With r2SCAN+rVV10, we obtain for Mn2FeSe3 [#193] a net magnetic moment of 0.00 μB/atom. With DFT-PBE, we obtain for K2Ca(CO3)2 [R-3m] a net magnetic moment of 0.00 μB/atom. With DFT-r2SCAN, we obtain for Ba2Au(PO4)2 [#12] a net magnetic moment of 0.00 μB/atom. With r2SCAN+rVV10, we obtain for TlSbO4 [Cmmm] a net magnetic moment of 0.00 μB/atom. With DFT-r2SCAN, we obtain for CoRhPd2Sn4 [#6] a net magnetic moment of 0.00 μB/atom. With PBE+U, we obtain for FeAuF4 [#12] a net magnetic moment of 0.00 μB/atom. With r2SCAN+rVV10, we obtain for RhPtAg2Cd4 [#99] a net magnetic moment of 0.00 μB/atom. Calculations on Th2NH3 [#164] with DFT-r2SCAN yield a net magnetic moment of 0.00 μB/atom. Calculations on Cu2ZnGeTe4 [#121] with HSEsol yield a net magnetic moment of 0.00 μB/atom. With r2SCAN+rVV10, we obtain for LuAgTe2 [P21/m] a net magnetic moment of 0.00 μB/atom. Calculations on Mg2Ru5Sn3 [#123] with DFT-r2SCAN (remark: the magnetic order is undecided) yield a net magnetic moment of 0.07 μB/atom. Calculations on Ca3CdPb2 [P-3m1] with DFT-r2SCAN yield a net magnetic moment of 0.00 μB/atom. With DFT-r2SCAN, we obtain for LaPt2B2 [Fddd] a net magnetic moment of 0.00 μB/atom. With r2SCAN+rVV10, we obtain for gamma-platinum(IV) iodide a net magnetic moment of 0.00 μB/atom. Calculations on Li2MgMn3O8 [#166] with r2SCAN+U (remark: the magnetic order is undecided) yield a net magnetic moment of 0.00 μB/atom. When Li2MgMn3O8 (P4332) is measured, the net moment is 0.643 μB/atom (roughly, at 1.8 K, by magnetisation measurements, on a polycrystal). With DFT-r2SCAN, we obtain for Be4B [P4/nmm] a net magnetic moment of 0.00 μB/atom. With DFT-r2SCAN, we obtain for TlO [#166] a net magnetic moment of 0.00 μB/atom. Calculations on BaGa(BO3)F2 [#176] with r2SCAN+rVV10 yield a net magnetic moment of 0.00 μB/atom. Calculations on ReCl5 [I4/m] with r2SCAN+rVV10 yield a net magnetic moment of 0.00 μB/atom. With DFT-r2SCAN, we obtain for Na5Ru3O10 [#12] a net magnetic moment of 0.00 μB/atom. With r2SCAN+rVV10, we obtain for Pb2OICl [Cmme] a net magnetic moment of 0.00 μB/atom. With DFT-r2SCAN, we obtain for CaMnTe2 [#156] a net magnetic moment of 0.00 μB/atom. With DFT-HSE06, we obtain for RbInH [#166] a net magnetic moment of 0.00 μB/atom. Calculations on Na2NbF6 [#136] with DFT-r2SCAN yield a net magnetic moment of 0.11 μB/atom.